Calculated properties

ordered Ga0.75Al0.25As (R3m), neutral gallium antisite on the aluminum site (Ga_Al) (site 2 of 2), cell size N_atoms = 48; GGA-PBEsol; computed widest gap near the Fermi level 0.589 eV; computed gap between filled and empty levels 0.589 eV; vs measured: Ga0.75Al0.25As (alloy, F-43m): band gap = 1.81 eV (film, 300 K, direct, reflectivity)
ullmannite-type IrBiSe; HSE; computed widest gap near the Fermi level 1.190 eV; computed gap between filled and empty levels 1.190 eV
I3 Nb1 Se1 (C2/c), chlorine atom occupying a selenium lattice site (Cl_Se), 1 out of 8; DD-r2SCANH (remark: doubtful: a hybrid seldom loses a moment, so this one has probably kept a false state from its start); computed widest gap near the Fermi level 0.938 eV; computed gap between filled and empty levels 0.000 eV; net spin moment of the cell 0.002 μB; largest spin moment on one atom 0.015 μB
Al2 S1 Si1 (I-42d), selenium atom occupying a sulfur lattice site (Se_S), 10% Se doping; HSE; computed widest gap near the Fermi level 1.739 eV; computed gap between filled and empty levels 1.739 eV
F6 Hf1 Mn1 (Fm-3m), neutral hafnium antisite on the manganese site (Hf_Mn), cell size N_atoms = 32; GGA-PBEsol (remark: doubtful: the moment doesn't fit the electron count, so bands are partly filled on this k-mesh); computed widest gap near the Fermi level 2.362 eV; computed gap between filled and empty levels 0.000 eV
Cu3 Ta1 Te4 (P-43m), selenium atom occupying a tellurium lattice site (Se_Te), 1 out of 16; GGA-PBEsol; computed widest gap near the Fermi level 0.995 eV; computed gap between filled and empty levels 0.995 eV
Bi2 O4 Sr1 (C2/m); DSH; computed widest gap near the Fermi level 4.480 eV; computed gap between filled and empty levels 4.480 eV
Ca2 Ge1 S4 (P21), neutral sulfur vacancy (V_S) (site 1 of 4), cell size N_atoms = 28; HSE; computed widest gap near the Fermi level 3.018 eV; computed gap between filled and empty levels 3.018 eV
Br6 In2 K1 Sc1 (R3), cadmium atom occupying an indium lattice site (Cd_In) (site 2 of 2), 1 out of 6; HSE; computed widest gap near the Fermi level 1.422 eV; computed gap between filled and empty levels 0.748 eV; net spin moment of the cell 1 μB; largest spin moment on one atom 0.344 μB
CaZrF6 (Cmme), Na substituting for Ca, 1 in 4; HSE; computed widest gap near the Fermi level 7.896 eV; computed gap between filled and empty levels 0.000 eV; net spin moment of the cell 1 μB; largest spin moment on one atom 0.182 μB
Al1 Bi2 La1 O6 (R3), neutral lanthanum antisite on the bismuth site (La_Bi) (site 1 of 2), cell size N_atoms = 30; B3LYP; computed widest gap near the Fermi level 4.164 eV; computed gap between filled and empty levels 4.164 eV
Cd2 Hg1 S2 Te1 (I-4m2), zinc atom occupying a cadmium lattice site (Zn_Cd), 1 out of 10; r²SCAN; computed widest gap near the Fermi level 0.534 eV; computed gap between filled and empty levels 0.534 eV
Ga2 N4 Sc1 Y1 (P2/m), neutral nitrogen vacancy (V_N) (next to 3 Ga, 1 Sc and 2 Y), cell size N_atoms = 32; HSE; computed widest gap near the Fermi level 0.888 eV; computed gap between filled and empty levels 0.549 eV; net spin moment of the cell 1 μB; largest spin moment on one atom 0.103 μB
KTaN2 (I-42d), neutral Ta vacancy, 32-atom cell; r2SCAN+D3(BJ)-ATM; computed widest gap near the Fermi level 2.021 eV; computed gap between filled and empty levels 0.000 eV; vs measured: undoped KTaN2 (Pbca): band gap = 2.5 eV (powder, diffuse reflectance)
As2 Hf1 Mn1 O8 (I-4m2), fluorine atom occupying an oxygen lattice site (F_O) (2-fold site), 1 out of 24; GGA-PBEsol (remark: not the ground state; doubtful); computed widest gap near the Fermi level 1.184 eV
Cs3AgF4 (Immm), neutral Ag vacancy, 32-atom cell; r²SCAN; computed widest gap near the Fermi level 2.978 eV; computed gap between filled and empty levels 0.000 eV
KTlCl2 (P4/mmm), Rb substituting for K, 1 in 8; PBEsol+D3; computed widest gap near the Fermi level 1.862 eV; computed gap between filled and empty levels 1.862 eV
InAl5N5P (Cm), neutral H interstitial, 36-atom cell; HSE; computed widest gap near the Fermi level 1.165 eV; computed gap between filled and empty levels 0.000 eV
Br1 Cl1 Sr1 (Pm), neutral strontium vacancy (V_Sr) (next to 4 Br and 3 Cl), cell size N_atoms = 24; RS-DDH (remark: doubtful); computed widest gap near the Fermi level 4.130 eV
Rh2O3(II)-type Al2O3, vanadium atom occupying an aluminum lattice site, 6.25% V doping; TASK (remark: doubtful); computed widest gap near the Fermi level 2.599 eV; vs measured: undoped Al2O3 (phase not stated): band gap = 8.85 eV (perpendicular orientation)
gamma-PbGe4O9, neutral oxygen vacancy (V_O) (site 2 of 5), cell size N_atoms = 28; GGA-PBEsol; computed widest gap near the Fermi level 2.415 eV; computed gap between filled and empty levels 2.415 eV
Bi1 O6 Y3 (R-3); r²SCAN; computed widest gap near the Fermi level 3.151 eV; computed gap between filled and empty levels 3.151 eV
Mg24CSe23 (R3); r2SCAN0 (remark: doubtful); computed widest gap near the Fermi level 1.470 eV
Ga1 O4 Ta1 (Pnc2), neutral tantalum antisite on the gallium site (Ta_Ga), cell size N_atoms = 24; HSE; computed widest gap near the Fermi level 3.259 eV; computed gap between filled and empty levels 1.474 eV; vs measured: undoped Ga1 O4 Ta1 (P2/c): band gap = 4.61 eV (powder, diffuse reflectance)
O4 Sb1 V1 (I41md), neutral oxygen vacancy (Vac_O) (next to 2 Sb and 1 V), cell size N_atoms = 24; sX-LDA (remark: doubtful: the moment doesn't fit the electron count, so bands are partly filled on this k-mesh); computed widest gap near the Fermi level 0.351 eV; computed gap between filled and empty levels 0.000 eV; net spin moment of the cell 6.25 μB; largest spin moment on one atom 1.939 μB
Cs1 Na2 S4 Ta1 (I-42m), cadmium atom occupying a sodium lattice site (Cd_Na), 1 out of 8; DFT-LDA; computed widest gap near the Fermi level 1.887 eV; computed gap between filled and empty levels 0.000 eV
beta-GaS (P63/mmc); evGW0@PBEsol; computed widest gap near the Fermi level 2.460 eV; computed gap between filled and empty levels 2.460 eV; vs measured: band gap = 2.5 eV
CdZn6O7 (Imm2); HSE; computed widest gap near the Fermi level 2.053 eV; computed gap between filled and empty levels 2.053 eV
Mn1 O6 Ti2 Zn1 (R3); GGA-PBEsol; computed widest gap near the Fermi level 0.947 eV; computed gap between filled and empty levels 0.947 eV
ordered In0.25Al0.75As0.5Sb0.5 (P-4m2); DD-r2SCANH; computed widest gap near the Fermi level 1.769 eV; computed gap between filled and empty levels 1.769 eV
B3 H8 K1 (Cmcm); LAK; computed widest gap near the Fermi level 6.227 eV; computed gap between filled and empty levels 6.227 eV
Ba3 O5 Si1 (I4/mcm), scandium atom occupying a barium lattice site (Sc_Ba) (10-fold site), 1 out of 12; GW (G0W0 from HSE06); computed widest gap near the Fermi level 3.088 eV; computed gap between filled and empty levels 2.279 eV